Q: What does r²SCAN+U give for PdCuO2 [P4_2/mmc, no. 131]?
A: The largest local moment is 0.60 μB, the magnetisation μ_0M is 0.00 T, the absolute DOS spin polarization at E_F is 0.00 % and the E(lowest non-FM order) − E(FM) is -21 meV per magnetic atom.

Task: estimate the r²SCAN+U result for MgTi3O4 [C2/m].
Answer: largest local moment 0.77 μB and magnetisation μ_0M 0.00 T

Task: estimate the r2SCAN result for ZnCoZr3 [I4mm, no. 107].
Answer: largest local moment 1.60 μB, magnetisation μ_0M 0.20 T, absolute DOS spin polarization at E_F 21 % and E(lowest non-FM order) − E(FM) 8 meV per magnetic atom

Task: estimate the r2SCAN result for Cm6NiSb2 [Immm] (remark: the magnetic order is undecided).
Answer: largest local moment 7.32 μB, magnetisation μ_0M 1.41 T, absolute DOS spin polarization at E_F 24 % and E(lowest non-FM order) − E(FM) -37 meV per magnetic atom

Q: What does r²SCANh give for OsSr3LiO6 [R-3c, no. 167]?
A: The largest local moment is 1.39 μB, the magnetisation μ_0M is 0.00 T and the E(lowest non-FM order) − E(FM) is -28 meV per magnetic atom.

Task: estimate the r2SCAN result for Al6Cr8Th3YC6 [Cm, no. 8].
Answer: largest local moment 1.86 μB, magnetisation μ_0M 0.00 T, absolute DOS spin polarization at E_F 10 % and E(lowest non-FM order) − E(FM) -128 meV per magnetic atom

Q: What does r2SCAN give for Fe16Ti4Hf3Sb [P-43m, no. 215]?
A: The largest local moment is 2.53 μB, the magnetisation μ_0M is 1.03 T and the absolute DOS spin polarization at E_F is 15 %.

Task: estimate the r²SCAN+U result for ScMnMgO4 [Cm, no. 8] (remark: the magnetic order is undecided).
Answer: largest local moment 3.95 μB, magnetisation μ_0M 0.59 T and E(lowest non-FM order) − E(FM) 0.0 meV per magnetic atom

Task: estimate the r2SCAN result for Co7TiSc11B16 [P6/mmm, no. 191] (remark: the magnetic order is undecided).
Answer: largest local moment 1.66 μB, magnetisation μ_0M 0.29 T, absolute DOS spin polarization at E_F 6 % and E(lowest non-FM order) − E(FM) 1 meV per magnetic atom

Experiment gives FeAsO4 (P21/c) an ordered moment of 4.01 μB (for Fe, 4.2 K, time-of-flight neutron powder diffraction).
Task: estimate the r²SCAN+U+rVV10 result for FeAsO4 [C2221].
Answer: largest local moment 3.84 μB, magnetisation μ_0M 0.00 T and E(lowest non-FM order) − E(FM) -15 meV per magnetic atom

Q: What does r²SCAN+rVV10 give for Mn2Te2Se [P-3m1, no. 164]?
A: The largest local moment is 4.33 μB, the magnetisation μ_0M is 0.31 T, the absolute DOS spin polarization at E_F is 65 % and the E(lowest non-FM order) − E(FM) is -84 meV per magnetic atom.

Q: What does PBEsol give for AlMn2Nb2 [C2/m, no. 12] (remark: the magnetic order is undecided)?
A: The largest local moment is 1.13 μB, the magnetisation μ_0M is 0.00 T, the absolute DOS spin polarization at E_F is 0.00 % and the E(lowest non-FM order) − E(FM) is -4 meV per magnetic atom.